Benchmark for anti-Th3P4-type La4Sb3

Formation energy. Calculations give -1.15 eV/atom with DFT-PBEsol, -1.137 eV/atom with DFT-PBE, -1.338 eV/atom with r2SCAN+rVV10, -1.389 eV/atom with r2SCANh, -1.333 eV/atom with DFT-r2SCAN and -1.137 eV/atom with PET-OMat-S (machine-learned potential). Experiment gives -832.1 kJ/mol, or -1.232 eV/atom (formation enthalpy, 300 K, direct-reaction isoperibol calorimetry).

Volume. Calculations give 32.83 Å³/atom with DFT-r2SCAN, 31.57 Å³/atom with PET-OMAD-S (machine-learned potential), 32.72 Å³/atom with r2SCANh, 31.27 Å³/atom with DFT-PBEsol, 32.71 Å³/atom with DFT-PBE, 32.34 Å³/atom with r2SCAN+rVV10 and 32.65 Å³/atom with PET-OMat-S (machine-learned potential). Measurements give 31.89 Å³/atom (diffraction).

Band gap. Calculations give 0.00 eV with revTPSS, 0.00 eV with DFT-r2SCAN, 0.00 eV with DFT-PBE, 0.00 eV with vdW-DF-cx, 0.00 eV with r2SCAN+rVV10, 0.00 eV with DFT-PBEsol, 0.00 eV with r2SCANh, 0.00 eV with PW91 and 0.00 eV with DFT-HSE06. Experiment gives 0 eV (anti-Th3P4 type, a metal, no gap).

Superconducting temperature. Calculations give 1.2 K with PBEsol with spin–orbit coupling, 2.9 K with r2SCAN, by Allen and Dynes formula, 1.4 K with PBEsol with spin–orbit coupling, by Allen and Dynes formula, 2.8 K with r2SCAN, by McMillan's formula, 2.6 K with DFT-r2SCAN and 1.4 K with PBEsol with spin–orbit coupling, by McMillan's formula. In the lab it is 0.25 K (anti-Th3P4 type).

Lattice constant a. Calculations give 9.568 Å with DFT-PBEsol and 9.711 Å with DFT-PBE. Measurements give 9.649 Å (diffraction) and 9.63 Å.